Computed values

PET-OMAD-S (machine-learned potential) predicts that fluorite-type PtAl2 (Fm-3m) has a Poisson's ratio (Hill average) of 0.347, a longitudinal speed of sound in a polycrystal of 4.896 km/s, a transverse speed of sound in a polycrystal of 2.370 km/s and an elastic Debye temperature of 307.9 K.

DFT (LDA) predicts that B2 CsI has a Poisson's ratio (Hill average) of 0.252, a longitudinal speed of sound in a polycrystal of 2.459 km/s, a transverse speed of sound in a polycrystal of 1.416 km/s and an elastic Debye temperature of 134.2 K. In experiments on CsI (Pm-3m), the Poisson's ratio is 0.26 (CsCl type), the longitudinal speed of sound is 2.212 km/s (CsCl structure, polycrystal, derived from elastic constants and density, VRH average), the transverse speed of sound is 1.276 km/s (CsCl type, 286 K, Hill average from single-crystal constants, ultrasonic pulse) and the Debye temperature is 126.2 K (CsCl structure, 0 K, from elastic constants, low-temperature limit).

SG4 predicts that NbCo4Al (F-43m) has a Poisson's ratio (Hill average) of 0.314, a longitudinal speed of sound in a polycrystal of 6.701 km/s, a transverse speed of sound in a polycrystal of 3.492 km/s and an elastic Debye temperature of 511.5 K.

DFT-r2SCAN predicts that LaCuSn (P63mc) has a Poisson's ratio (Hill average) of 0.246, a longitudinal speed of sound in a polycrystal of 4.263 km/s, a transverse speed of sound in a polycrystal of 2.475 km/s and an elastic Debye temperature of 279.1 K.

DFT-PBEsol gives LaZr3N4 (Pm-3m) a Poisson's ratio (Hill average) of 0.257, a longitudinal speed of sound in a polycrystal of 7.319 km/s, a transverse speed of sound in a polycrystal of 4.188 km/s and an elastic Debye temperature of 584.9 K.

DFT-PBEsol gives Sc3GaN (Pm-3m) a Poisson's ratio (Hill average) of 0.191, a longitudinal speed of sound in a polycrystal of 7.421 km/s, a transverse speed of sound in a polycrystal of 4.587 km/s and an elastic Debye temperature of 593.5 K.

DFT-PBEsol gives K2Na2HgAs2 (R-3m) (remark: doubtful: two programs disagree under PBEsol) a Poisson's ratio (Hill average) of 0.335, a transverse speed of sound in a polycrystal of 1.409 km/s and an elastic Debye temperature of 146.8 K.

DFT-PBEsol gives Pd2InGa (P4/mmm) a Poisson's ratio (Hill average) of 0.382, a longitudinal speed of sound in a polycrystal of 4.290 km/s, a transverse speed of sound in a polycrystal of 1.877 km/s and an elastic Debye temperature of 251.7 K.

DFT-PBEsol gives Ta2CoP (Amm2) a Poisson's ratio (Hill average) of 0.346, a longitudinal speed of sound in a polycrystal of 5.241 km/s, a transverse speed of sound in a polycrystal of 2.542 km/s and an elastic Debye temperature of 352.8 K.

DFT-PBEsol gives Ba2TiSnS6 (Fm-3m) a Poisson's ratio (Hill average) of 0.289, a longitudinal speed of sound in a polycrystal of 5.092 km/s, a transverse speed of sound in a polycrystal of 2.775 km/s and an elastic Debye temperature of 322.9 K.

DFT-PBEsol predicts that MgInGa4S8 (F-43m) has a Poisson's ratio (Hill average) of 0.399.

DFT-HSE06 predicts that Sr3AuN (Pm-3m) has a Poisson's ratio (Hill average) of 0.269, a longitudinal speed of sound in a polycrystal of 3.620 km/s, a transverse speed of sound in a polycrystal of 2.036 km/s and an elastic Debye temperature of 222.6 K.

DFT-PBEsol gives Ag2CuSn (Pmmm) a Poisson's ratio (Hill average) of 0.376, a longitudinal speed of sound in a polycrystal of 3.876 km/s, a transverse speed of sound in a polycrystal of 1.725 km/s and an elastic Debye temperature of 226.2 K.

PBEsol+D3(BJ) predicts that Mg7ZnSn4 (P-43m) has a Poisson's ratio (Hill average) of 0.308, a longitudinal speed of sound in a polycrystal of 4.390 km/s, a transverse speed of sound in a polycrystal of 2.313 km/s and an elastic Debye temperature of 266.5 K.

DFT-PBEsol gives PtAg2Cu (Cmmm) a Poisson's ratio (Hill average) of 0.363, a longitudinal speed of sound in a polycrystal of 4.207 km/s, a transverse speed of sound in a polycrystal of 1.949 km/s and an elastic Debye temperature of 265.1 K.

DFT-PBEsol predicts that NaCaCoH6 (F-43m) has a Poisson's ratio (Hill average) of 0.215, a longitudinal speed of sound in a polycrystal of 5.947 km/s, a transverse speed of sound in a polycrystal of 3.585 km/s and an elastic Debye temperature of 564.7 K.

DFT-PBEsol predicts that ScZrNi2 (Amm2) has a Poisson's ratio (Hill average) of 0.370, a longitudinal speed of sound in a polycrystal of 5.157 km/s, a transverse speed of sound in a polycrystal of 2.341 km/s and an elastic Debye temperature of 311.9 K.

DFT-PBEsol predicts that Cs2SiCl6 (Fm-3m) has a Poisson's ratio (Hill average) of 0.277, a longitudinal speed of sound in a polycrystal of 2.489 km/s, a transverse speed of sound in a polycrystal of 1.383 km/s and an elastic Debye temperature of 149.2 K.

DFT (LDA) predicts that K3SH (Pm-3m) has a Poisson's ratio (Hill average) of 0.211, a longitudinal speed of sound in a polycrystal of 4.630 km/s, a transverse speed of sound in a polycrystal of 2.801 km/s and an elastic Debye temperature of 323.1 K.

DFT-PBEsol predicts that SrZn3O4 (Pm-3m) has a Poisson's ratio (Hill average) of 0.288, a longitudinal speed of sound in a polycrystal of 6.182 km/s, a transverse speed of sound in a polycrystal of 3.375 km/s and an elastic Debye temperature of 493.0 K.

DFT-HSE06 gives Ba2RhVO6 (Fm-3m) a Poisson's ratio (Hill average) of 0.276, a longitudinal speed of sound in a polycrystal of 6.622 km/s, a transverse speed of sound in a polycrystal of 3.682 km/s and an elastic Debye temperature of 529.7 K.

DFT-PBEsol predicts that Fe3CoNi (Cmcm) has a Poisson's ratio (Hill average) of 0.352, a longitudinal speed of sound in a polycrystal of 5.756 km/s, a transverse speed of sound in a polycrystal of 2.751 km/s and an elastic Debye temperature of 415.2 K.

DFT-PBEsol predicts that La2MnCo3Ge4 (C222) (remark: doubtful) has a Poisson's ratio (Hill average) of 0.269, a longitudinal speed of sound in a polycrystal of 4.970 km/s, a transverse speed of sound in a polycrystal of 2.796 km/s and an elastic Debye temperature of 361.7 K.

DFT-HSE06 gives Ca2NF (Fd-3m) a Poisson's ratio (Hill average) of 0.238, a longitudinal speed of sound in a polycrystal of 6.679 km/s, a transverse speed of sound in a polycrystal of 3.916 km/s and an elastic Debye temperature of 518.8 K.

DFT-r2SCAN gives rock-salt SrO (Fm-3m) a Poisson's ratio (Hill average) of 0.236, a longitudinal speed of sound in a polycrystal of 5.902 km/s, a transverse speed of sound in a polycrystal of 3.469 km/s and an elastic Debye temperature of 442.9 K. As measured, it has a Poisson's ratio of 0.235 (isotropic average of measured elastic constants), a longitudinal speed of sound of 5.674 km/s (rock salt, single crystal, 300 K, Hill average from single-crystal constants, ultrasonic pulse), a transverse speed of sound of 3.43 km/s (rock salt, polycrystal) and a Debye temperature of 438.5 K (rock salt, 296 K, from elastic constants, Hill average of single-crystal elastic constants, ultrasonic pulse).

DFT-PBEsol gives MgAg3 (Pmmm) a Poisson's ratio (Hill average) of 0.356, a longitudinal speed of sound in a polycrystal of 3.968 km/s, a transverse speed of sound in a polycrystal of 1.876 km/s and an elastic Debye temperature of 244.0 K.

DFT-PBEsol predicts that WIr7 (Fm-3m) has a Poisson's ratio (Hill average) of 0.238, a longitudinal speed of sound in a polycrystal of 5.630 km/s, a transverse speed of sound in a polycrystal of 3.300 km/s and an elastic Debye temperature of 449.9 K.

MACE-MPA-0 (machine-learned potential) gives Y6InBiC2 (Fm-3m) a Poisson's ratio (Hill average) of 0.225, a longitudinal speed of sound in a polycrystal of 4.956 km/s, a transverse speed of sound in a polycrystal of 2.952 km/s and an elastic Debye temperature of 339.6 K.

DFT-HSE06 predicts that TiCuZnIn (F-43m) has a Poisson's ratio (Hill average) of 0.351, a longitudinal speed of sound in a polycrystal of 4.559 km/s, a transverse speed of sound in a polycrystal of 2.184 km/s and an elastic Debye temperature of 290.8 K.

DFT-PBEsol gives Sc6Al2O (Fm-3m) a Poisson's ratio (Hill average) of 0.240, a longitudinal speed of sound in a polycrystal of 6.782 km/s, a transverse speed of sound in a polycrystal of 3.966 km/s and an elastic Debye temperature of 494.3 K.

DFT-PBEsol gives Ag2CuIn (Imm2) a Poisson's ratio (Hill average) of 0.403, a longitudinal speed of sound in a polycrystal of 3.797 km/s, a transverse speed of sound in a polycrystal of 1.534 km/s and an elastic Debye temperature of 203.5 K.

DFT-HSE06 predicts that MgY3O (Pm-3m) has a Poisson's ratio (Hill average) of 0.204, a longitudinal speed of sound in a polycrystal of 5.689 km/s, a transverse speed of sound in a polycrystal of 3.469 km/s and an elastic Debye temperature of 403.8 K.